## monoclinic ordered PbHgSe0.5Te1.5 (space group Cm)
r2SCAN results
remark: doubtful: the gap is so narrow that the bands may be inverted
hole effective mass (harmonic mean over directions): 0.560 m_0

## monoclinic TaNb2AsO10 (space group Cm), at a pressure of 8 GPa
WC results
calculated Eg^dir: 2.764 eV

## triclinic C6Al2Cl10N2S4 (space group P-1), +2% [001] uniaxial strain, lateral dimensions fixed
LDA results
remark: doubtful
me*: 2.37 m_0

## wurtzite cadmium sulphide, +2% isotropic strain within the (10-10) plane
rSCAN results
me*: 0.14 m_0
experiment: unstrained CdS (wurtzite, P63mc): electron mass 0.21 m_e (300 K)

## SnBr2I2 (space group C2/c), at 2 GPa
LDA results
remark: doubtful
hole effective mass (harmonic mean over directions): 1.312 m_0

## tetragonal TaAgZn6 (space group P4/mmm)
PET-MAD-S 1.6 (machine-learned potential) results
lowest zone-center optical phonon frequency (negative if imaginary): 81.30 cm⁻¹

## MgPtNiIn (space group F-43m)
PBEsol+DMFT results
calculated bandgap: 0.00 eV

## hexagonal Zr3Ti3Sn2Si (space group P-62m)
PBEsol results
remark: without LO-TO splitting
ω_max(Γ): 432 cm⁻¹

## monoclinic Sc4AsS4 (space group C2/m)
rVV10 results
DOS near EF (about ±0.2 eV): 0.274 states/eV per atom

## LuTiTaO6 (space group P-31c), on the lattice of LaTiTaO6
HSE06 results
calculated Eg^dir: 4.885 eV

## triclinic C8H20Cu2I2N4S4 (space group P-1), at a pressure of 1 GPa
r2SCAN+D3(BJ) results
mass density: 2.498 g cm⁻³
average nearest-neighbour interatomic distance: 1.280 Å
d_min(I–first shell): 2.558 Å
longest I bond length in the first coordination shell: 2.633 Å
volumetric change: -6.068 %

## monoclinic HfVS4 (space group C2/m)
rev-vdW-DF2 results
DOS near EF (about ±0.2 eV): 0.500 states/eV per atom
spin polarization near EF: 84.06 %
max. atomic spin moment ms: 0.996 μ_B

## rhombohedral As2SeTe2 (space group R-3m)
rVV10 results
remark: without LO-TO splitting
ω_max(Γ): 203 cm⁻¹

## triclinic C4Cl4S3 (space group P-1), -0.75% isotropic strain within the (001) plane
MACE-MPA-0+D3(BJ) (machine-learned potential) results
remark: doubtful: it relaxed to a cell whose proportions differ from the given one's by over 8%
atomic volume: 22.2 Å³/atom
experiment: unstrained C4Cl4S3 (P-1): volume 21.18 Å³/atom (180 K, diffraction)

## B1 cadmium(II) oxide, [001] axis strained uniaxially by -3%
LDA results
DOS near EF (about ±0.2 eV): 0.144 states/eV per atom
E_strain: 7.300 meV/atom
axial stress under uniaxial loading (tensile positive): -6.475 GPa

## Ag3NbO4 (space group I-42m)
HSE06 results
calculated bandgap: 1.97 eV